DFT results

Compound; Symmetry; System; Theory; Result; measured
AlIn5P4As2; P3m1; -; PET-MAD-S 1.6 (machine-learned potential); lowest Γ-point phonon frequency excluding acoustic modes (imaginary reported as negative) 32.39 cm-1; -
In2GaBSb2P2; Pmm2; -; AM05; density of states within about 0.2 eV of the Fermi energy 0.140 states/eV per atom; -
Ag3P11; Cm; -; AM05; mean atomic volume 20.3 Å³ per atom; volume 20.31 Å³/atom (diffraction)
ordered Ba0.5Sr0.25Ca0.25; P4mm; -; optB88-vdW; lowest Γ-point phonon frequency excluding acoustic modes (imaginary reported as negative) 58.56 cm-1; -
ordered Ba3In0.5Ga0.5O5; I-42m; -1.5% isotropic strain within the (001) plane; HSE06; mean atomic volume 17.4 Å³ per atom; -
SnHf2; Cmmm; biaxially strained by +2% in the (100) plane, cell otherwise fixed; r2SCAN; "density of states within about 0.2 eV of the Fermi energy 0.664 states/eV per atom; strain energy per atom 12.59 meV per atom; mean in-plane stress σ∥ (positive = tensile) 4.458 GPa"; -
Ga2Ni3Mn; P-3m1; -; PBEsol; lowest Γ-point phonon frequency excluding acoustic modes (imaginary reported as negative) 97.45 cm-1; -
TiRu2Ge; P4/mmm; -; r2SCAN; "elastic tensor component C44 118.8 GPa; Poisson's ratio (Hill) 0.288; speed of sound (longitudinal, polycrystalline) 6.467 km s⁻¹; transverse sound velocity vt of the polycrystalline aggregate 3.530 km s⁻¹; ΘD (elastic) 488.0 K"; TiRu2Ge (Fm-3m): Debye temperature 487 K (polycrystal, calorimetric, low-temperature heat capacity)